First-principles data

alpha-GeSe, nanosheet, 4L by rev-vdW-DF2 => ionization energy 4.72 eV [experiment: GeSe (orthorhombic (GeS-type, Pnma)): ionisation energy = 5.47 eV (photoemission)]
zincblende ZnSe (110) (F-43m), thickness t = 6.0 Å by GGA-PBEsol => ionization energy 5.67 eV [experiment: ionisation energy = 6.82 eV ((110) face)]
CdHgSeTe (11-20) (P3m1), thickness t = 8.9 Å by HSEsol => ionization energy 6.01 eV
tetragonal ZrO<sub>2</sub> (100), thickness t = 5.4 Å by revPBE => ionization energy 4.80 eV
scandium aluminum indium nitride (Sc<sub>4</sub>AlInN<sub>6</sub>) (Cmmm), (010) slab, thickness t = 20.2 Å by HSE => ionization energy 4.43 eV
SbInSeTe2, neutral Te-on-Se antisite in a sheet, 35-atom cell by optB88-vdW (remark: doubtful) => ionization energy 4.84 eV
Cu<sub>2</sub>WS<sub>2</sub>Se<sub>2</sub> (P2), nanosheet, 2L by PBE+D3(BJ) => ionization energy 5.41 eV
AlCl₃, neutral missing Al atom in a sheet, 32-atom cell by HSE06@PBE => ionization energy 8.40 eV